compound  space group  system  method  result  measured
tetragonal Y2VO4(AsO4)  I-4m2  -  r2SCAN  density 4.52 g/cm³; energy above competing phases 0 meV/atom; cohesive energy 6.17 eV/atom  -
trigonal In3W4Se11  P321  -  vdW-DF3-opt2  volume 24 Å³ per atom  -
chalcopyrite AISe  I-42d  -  HSE06+D3  volume 27 Å³ per atom  volume 27.00 Å³/atom (diffraction)
orthorhombic Ta14NbSn  Cmmm  (1 1 0) facet  r2SCAN  surface energy 2.6 J/m²  -